formula & space group & case & functional & remark & result & experiment \\
\hline
Mn2Rh3Ge & Cmmm & (010) surface, 12.8 Å film & HSE06 & - & magnetization M 1.6 Bohr magnetons per atom & - \\
MnCo$_{2}$Sn & P4/mmm, No. 123 & - & GGA-PBEsol & - & elastic tensor component C$_{13}$ 164.5 GPa; elastic tensor component C$_{33}$ 246.6 GPa; elastic tensor component C$_{44}$ 133.1 GPa; maximum local spin moment 3.171 Bohr magnetons; ν (Hill average) 0.302 & MnCo2Sn (L2_1, Fm-3m): ordered moment = 3.6 μB (for Mn) \\
TaW2Mo2 & R-3m & (0001) surface, 4.6 Å film & GGA-PBEsol & - & γ$_{surf}$ 3.3 J m⁻² & - \\
Sr$_{2}$MgAg$_{4}$Ga$_{3}$ & P$\bar{4}$m2, No. 115 & neutral gallium self-interstitial (Ga$_{i}$), 30-site supercell, all Δμ = 0 relative to the elemental phases & TM & doubtful: it includes the strain energy of another functional's geometry & E$_{f}$ 0.7 eV & - \\
K$_{4}$InGa$_{3}$S$_{8}$ & P1, No. 1 & - & GGA-PBEsol & - & V/N 26 Å3/atom & - \\
Sn$_{3}$Pt$_{2}$S$_{8}$Se$_{2}$ & P3m1, No. 156 & - & r2SCANh+SOC & - & calculated maximum bandgap in the neighbourhood of the Fermi energy 1.080 eV; calculated HOMO-LUMO energy gap ΔE$_{HL}$ 1.080 eV & - \\
PdNb$_{2}$Te$_{4}$Se$_{2}$ & Cm, No. 8 & - & r2SCAN-L & doubtful: it includes the strain energy of another functional's geometry & PdNb$_{2}$Se$_{6}$–PdNb$_{2}$Te$_{6}$ mixing energy (C2/m endmembers as reference) 2.166 meV/atom & - \\
Mg4Te3S & Cm & - & GGA-PBEsol & - & average high-frequency dielectric constant 5.382; directionally averaged long-wavelength refractive index 2.320 & - \\
CdHg$_{4}$SSe$_{4}$(010) & Imm2, No. 44 & 6.5 Å slab & LDA & doubtful: it includes the strain energy of another functional's geometry & γ$_{surf}$ 0.4 J m⁻² & - \\
AgHg$_{2}$AlSe$_{4}$ & I$\bar{4}$2m, No. 121 & - & GGA-PBEsol & without LO-TO splitting & highest-frequency Γ mode without LO–TO splitting 335 cm⁻¹ & - \\
α-BaCu$_{2}$Se$_{2}$ & - & - & PET-OMAD-S (machine-learned potential) & - & V/N 21 Å3/atom & volume = 21.78 Å³/atom (diffraction) \\
Ba$_{2}$GaTe$_{4}$ & P2$_{1}$/m, No. 11 & phosphorus-for-tellurium substitution (P$_{Te}$) (site 2 of 3), 1/16 substitution & GGA-PBEsol & doubtful: the k-mesh, or the interpolation on it, may be too coarse & substitution energy 1.8 eV & - \\
VFe$_{2}$Pt$_{9}$ & P4/mmm, No. 123 & neutral antisite vanadium on the iron sublattice, 48-site supercell, all Δμ = 0 relative to the elemental phases & SOGGA11 & doubtful: it includes the strain energy of another functional's geometry & E$_{f}$ -1.2 eV & - \\
NaLiSeO$_{4}$ & I$\bar{4}$, No. 82 & - & GGA-PBEsol & - & static k value 5 & - \\
Na$_{5}$LiBi$_{2}$O$_{8}$ & Cmmm, No. 65 & - & GGA-PBEsol & doubtful: it relaxed to a cell whose proportions differ from the given one's by over 8% & directionally averaged hole effective mass (harmonic mean) 2.373 mₑ; median energy of optical transitions 4.977 eV; Li$_{3}$BiO$_{4}$–Na$_{3}$BiO$_{4}$ mixing energy (I4/mmm endmembers as reference) 3.498 meV/atom & - \\
Hf$_{4}$SnS$_{7}$Se$_{3}$ & P3m1, No. 156 & neutral vacant hafnium site (Va$_{Hf}$) (site 3 of 4), 45-site supercell, all Δμ = 0 relative to the elemental phases & r²SCAN & doubtful: it includes the strain energy of another functional's geometry & E$_{f}$ 7.8 eV & - \\
Y$_{2}$H$_{2}$BrI$_{3}$ & P3m1, No. 156 & neutral interstitial lithium atom (Li$_{i}$), 32-site supercell, all Δμ = 0 relative to the elemental phases & TPSS & doubtful: it includes the strain energy of another functional's geometry & E$_{f}$ 0.5 eV & - \\
Hf3ZrTiN5 & R3m & Se substituting for N (site 2 of 5), 1 in 20 & r2SCAN+rVV10+SOC & - & near-Fermi-level density of states (DOS, window half-width ≈ 0.4 eV) 0.328 states/eV per atom & - \\
Cd4SSe2Te & I-42m & (100) surface, 15.3 Å film & HISS & doubtful: the cell's symmetry or starting geometry may have kept it from a lower structure & calculated lowest direct bandgap 1.362 eV & - \\
Ca$_{4}$Au$_{2}$Ge & R$\bar{3}$m, No. 166 & - & r²SCAN & - & a-axis length 5.067 Å; unit-cell parameter c 25.15 Å & - \\
TaNbC$_{2}$(11$\bar{2}$0) & R3m, No. 160 & 7.7 Å slab & r²SCAN & - & γ$_{surf}$ 3.5 J m⁻² & - \\
Ga$_{3}$AlSeTe$_{5}$ & Cm, No. 8 & - & GAM & - & m$_{e}$* 0.17 mₑ & - \\
antiperovskite Co$_{3}$SnC & Pm$\bar{3}$m, No. 221 & silicon-for-carbon substitution (Si$_{C}$), 1/7 substitution & r²SCAN & doubtful & substitution energy 1.3 eV & - \\
Pt2PdCu3 & P4/mmm & (110) surface, 5.8 Å film & LDA & - & calculated VBM–CBM gap 0.0 eV & - \\